Formula, Symmetry, System, Functional, Remark, Result, experiment
CoRhCaP₂, "I4̄m2, tetragonal", -, DFT (PBEsol), -, bulk modulus 130 GPa, -
Zn₄HgSTe₄, "R3m, rhombohedral", -, DFT (PBEsol), -, formation energy -0.4 eV per atom, -
Ac₂SeSBr₂, "P4̄m2, tetragonal", -, r2SCAN+D3(BJ), -, formation energy -2.5 eV per atom, -
Al₂CuCo₃, "P4mm, tetragonal", (001) in-plane biaxial strain of +3%, OFR2, -, net magnetic moment 0.5 μB per atom, -
CdMgSSe, "P3m1, trigonal", -, PET-OMat-S (machine-learned potential), without LO-TO splitting, highest zone-center phonon frequency 291 cm⁻¹, -
chalcopyrite magnesium silicon diphosphide, -, uniaxial strain ∥ [001]: -2.25%, PET-MAD-S 1.6 (machine-learned potential), -, volume 21 Å³ per atom, unstrained MgSiP2 (I-42d): volume = 20.65 Å³/atom (diffraction)
Sc₄CaSrO₈, "F4̄3m, cubic", "ε_biax = +2.25% in the (110) plane, all other strains zero", HSE06 hybrid DFT, -, mean distance to the nearest neighbour 2.175 Å; shortest distance from Sr to its first shell of neighbours 2.339 Å; longest distance from Sr to its first shell of neighbours 2.350 Å, -
PdKCsH₂, "R3m, rhombohedral", -, RPA@r2SCAN, -, formation energy -0.3 eV per atom, -
CdAu₂, "Immm, orthorhombic", -, BEEF-vdW, without LO-TO splitting, highest zone-center phonon frequency 115 cm⁻¹, -
ZnPt₂Au, "P4/mmm, tetragonal", -, HSE06 hybrid DFT, -, formation energy -0.3 eV per atom, -
InGa5N5As, P3m1, -, DFT (PBEsol), -, elastic constant C44 53.13 GPa; Poisson's ratio (Hill average) 0.305; Vickers hardness (empirical estimate) 9.376 GPa; longitudinal speed of sound in a polycrystal 5.976 km/s; transverse speed of sound in a polycrystal 3.168 km/s; elastic Debye temperature 441.5 K, -
magnesium dicarbide, "P4₂/mnm, tetragonal", -, HSE06 hybrid DFT, doubtful: it includes the strain energy of another functional's geometry, formation energy 0.4 eV per atom, "formation enthalpy = 87.86 kJ/mol (tetragonal, 298.15 K)"
chalcopyrite CGSe, -, -, MS-B86bl, -, formation energy -0.4 eV per atom, formation enthalpy = -316.6 kJ/mol
BaLaSi2Ge2, P-3m1, -, r2SCAN meta-GGA, -, resistivity at 300 K 61 μΩ cm, -
InB₃Sb₂As₂, "Amm2, orthorhombic", (001) in-plane biaxial strain of -1.5%, r2SCAN+D3(BJ)-ATM, -, "density of states within about 0.2 eV of the Fermi level 0.175 states/eV per atom; energy relative to the unstrained cell 4.031 meV/atom; mean in-plane stress, positive in tension -2.406 GPa", -
AgHg2ScSe4, I-42m, -, DFT-LDA, -, formation energy -0.6 eV per atom, -
Pd₆TeSe₃, "R3, rhombohedral", -, DFT (PBEsol), -, longitudinal speed of sound in a polycrystal 4.108 km/s; transverse speed of sound in a polycrystal 1.962 km/s; elastic Debye temperature 246.5 K, -
hafnium(IV) sulfide, "R3̄m, rhombohedral", uniaxial strain ∥ [0001]: -1%, HSE06+D3, -, "calculated smallest direct gap 2.948 eV; energy relative to the unstrained cell 0.168 meV/atom; uniaxial stress, positive in tension -0.237 GPa", -
In₂Ni₃Te₂, "R3̄m, rhombohedral", -, r2SCAN meta-GGA, -, density of states within about 0.2 eV of the Fermi level 0.510 states/eV per atom, -
TiSi₂C₃, "P3m1, trigonal", (101̄0) in-plane biaxial strain of -0.5%, HLE17, -, calculated smallest direct gap 1.386 eV, -
RbMgCuSe2, Cmme, -, MACE-MPA-0 (machine-learned potential), -, lowest optical phonon at the zone centre (negative if imaginary) -45.01 cm⁻¹, -
Ba2Sn3O8, C2/m, -0.75% biaxial strain in the (001) plane, DFT (PBEsol), -, "energy relative to the unstrained cell 0.720 meV/atom; mean in-plane stress, positive in tension -0.954 GPa", -
Cd₄MgSe₂Te₃, "R3m, rhombohedral", P = 2 GPa, r2SCAN meta-GGA, -, volume 31 Å³ per atom, -
CaNiC, P42/mmc, -, DFT (PBEsol), -, density of states within about 0.4 eV of the Fermi level 0.446 states/eV per atom, -
PbMgSSe, R3m, -, PET-MAD-S 1.6 (machine-learned potential), -, lowest optical phonon at the zone centre (negative if imaginary) 68.66 cm⁻¹; mean lattice thermal conductivity at 300 K 1.573 W/(m K); lattice thermal conductivity across the c axis at 300 K 1.547 W/(m K); lattice thermal conductivity along the c axis at 300 K 1.623 W/(m K); mean lattice thermal conductivity at 300 K with a single isotope of each element 1.579 W/(m K), -
AgHfNbO5, C2/c, -, HISS, without LO-TO splitting, highest zone-center phonon frequency 958 cm⁻¹, -
Hf₂As, "I4/mmm, tetragonal", -, DFT (PBEsol), -, density of states within about 0.2 eV of the Fermi level 0.675 states/eV per atom; mean Fermi velocity 4.007 10⁵ m/s; shear modulus (Hill average) 63.11 GPa; Young's modulus (Hill average) 163.3 GPa; elastic constant C11 225.5 GPa; elastic constant C12 101.1 GPa, -
Ni₄Co, "Immm, orthorhombic", -, PBEsol+DMFT, -, largest lasting moment of a d shell in the paramagnet 1.226 μB; largest instantaneous moment of a d shell 1.744 μB; mass enhancement of the quasiparticles 2.522, -
InHgPSe, "R3m, rhombohedral", -, r2SCAN meta-GGA, -, shear modulus (Hill average) 23.43 GPa; Young's modulus (Hill average) 62.00 GPa; elastic constant C11 92.04 GPa; elastic constant C12 38.64 GPa; elastic constant C13 38.44 GPa, -
PtSnHfSeS₅, "P1, triclinic", -, r2SCAN meta-GGA, doubtful, mean electron effective mass 0.86 electron masses, -
AuCs₂H₅, "I4mm, tetragonal", -, DFT (PBEsol), -, calculated smallest direct gap 1.315 eV, -
InNi₂Y, "P6₃/mmc, hexagonal", -, SevenNet-0 (machine-learned potential), -, shear modulus (Hill average) 27.53 GPa; Young's modulus (Hill average) 75.62 GPa; elastic constant C11 135.1 GPa; elastic constant C12 90.62 GPa; elastic constant C13 78.73 GPa; elastic constant C33 131.4 GPa, -